compound; symmetry; case; theory; remark; result; expt.
tetragonal YRu2Si2; I4/mmm, tetragonal; neutral Ru_i center, pure-element reservoirs, 25-atom supercell; GGA-PBEsol; -; defect formation energy 2.86 eV; -
2H-SnS2; P-3m1; sheet, 4 layers; PBE+D3(BJ); -; hole mass (harmonic mean over directions) 1.948 m_e; -
trigonal Al3PAsSb; P3m1, trigonal; neutral V_Al center (next to 3 P and 1 Sb), pure-element reservoirs, 24-atom supercell; GGA-PBE; doubtful; defect formation energy 3.37 eV; -
monoclinic Ag2Cu3Al5; C2/m, monoclinic; -; PET-OMat-S (machine-learned potential); -; bulk modulus 95 GPa; -
tetragonal ZrCoNiSi2; I-4m2, tetragonal; Hf_Zr center, substituted fraction x = 1/5; r2SCAN meta-GGA; doubtful; net spin moment of the cell 5.939 μB; -
(0001)-oriented corundum-type In2O3 surface; -; 7.2 Å slab; PBEsol+D3; -; surface energy 1.37 J/m²; -
rhombohedral InSe; R3m, rhombohedral; sheet, thickness 1 layer; DFT-LDA; -; ionization potential 6.13 eV; -
(110)-oriented monoclinic In2Ge2O7 surface; -; 10.5 Å slab; r2SCAN meta-GGA; -; surface energy 0.97 J/m²; -
triclinic SnSeS; P1, triclinic; sheet, 2-layer stack; PBE+D3(BJ); doubtful; ionization potential 6.31 eV; -
monoclinic ordered Ta0.5Nb0.5N; Pm, monoclinic; neutral V_Ta center (site 3 of 3), 24-atom supercell; DFT-LDA; -; density of states within about 0.4 eV of the Fermi level 0.252 states/eV per atom; -
rhombohedral CdCl2; R-3m, rhombohedral; sheet, thickness 1 layer; rSCAN; -; computed smallest direct gap 4.556 eV; bulk CdCl2 (R-3m): band gap = 6.4 eV (single crystal, near-normal-incidence reflectance)
(001)-oriented monoclinic HfSiO4 surface; P21/c, monoclinic; 10.0 Å slab; rSCAN; -; computed smallest direct gap 3.842 eV; -
HfPtSi2; Pmc21; (010) surface, 20.4 Å film; optB88-vdW; -; work function 3.69 eV; -
PbSnSe2Te; R3m; I substituting for Te, 1 in 7; rVV10; -; substitution energy -1.14 eV; -
TiRuO4; Cmmm; (010) surface, 13.3 Å film; revPBE; doubtful: it includes the strain energy of another functional's geometry; surface energy 0.39 J/m²; -
trigonal LiMg2; P-3m1, trigonal; -; GGA-PBEsol; -; "lattice constant a 3.148 Å; lattice constant c 15.14 Å; density 1.420 g/cm³; mean distance to the nearest neighbour 3.080 Å; shortest distance between two atoms 3.039 Å"; -
PdPtTe2Se2; P3m1; neutral Se vacancy (next to 3 Pt), 24-atom cell; GGA-PBE; -; density of states within about 0.4 eV of the Fermi level 0.406 states/eV per atom; -
tetragonal InP; I-4m2, tetragonal; Sn_In center, doped at 1 in 16, biaxially strained by -0.5% in the (001) plane; PBE+D3; -; "computed widest gap near the Fermi level 0.296 eV; computed gap between filled and empty levels 0.000 eV"; undoped InP (F-43m): band gap = 1.35 eV (300 K)
(11-20)-oriented trigonal YScAlN3 surface; P3m1, trigonal; 4.8 Å slab; GGA-PBE; doubtful: it includes the strain energy of another functional's geometry; surface energy 2.45 J/m²; -
Zr4Co4BiSb3; P-43m; -; DFT-LDA; doubtful: it includes the strain energy of another functional's geometry; energy of mixing from ZrCoBi and ZrCoSb in the F-43m structure 2.430 meV/atom; -
InGaAlAs3; -; (11-20) film, about 8 Å thick (on the ordered crystal's own axes), with N for the outermost As; PBE+D3; -; ionization potential 5.04 eV; -
Co2NiCu2; Immm; -; EAM (force field); -; volume 11.3 Å³ per atom; -
CdHg2Te3; -; (010) film, about 14 Å thick ({110} on the underlying cubic axes), with Se for the outermost Te; r2SCAN meta-GGA; -; computed band gap 0.65 eV; -
Sn4Bi2Se7; C2/m; Sb substituting for Sn (site 2 of 2), 25% Sb; r2SCAN meta-GGA; doubtful; density of states within about 0.4 eV of the Fermi level 0.233 states/eV per atom; -